Calculated properties

crystal & symmetry & case & functional & volume [Å³/atom] & expt. \\
\hline
Cu2HgGeSe3Te & Cm & - & PBEsol & 24.1 & - \\
AuCu2GeTe4 & Ama2 & - & r²SCAN & 27.5 & - \\
TaCu2 & Fd-3m & - & OFR2 & 13.3 & - \\
Ag2GeS3 & Cmc2_1 & - & HSE06 & 22.6 & volume = 22.06 Å³/atom (diffraction) \\
LiAg2PCl6 & R3 & -1% biaxial strain in the (0001) plane & rev-vdW-DF2 & 31.9 & - \\
Ga2Sn4BiAs & Aem2 & +2.4% biaxial strain in the (001) plane & PET-OMat-S (machine-learned potential) & 33.6 & - \\
Fe5Sn & P4/mmm & - & HSE06 & 14.2 & - \\
AuCl3 (gold trichloride) & P2_1/c & - & PET-MAD-S 1.6+D3(BJ) (machine-learned potential) & 25.6 & volume = 26.81 Å³/atom (diffraction) \\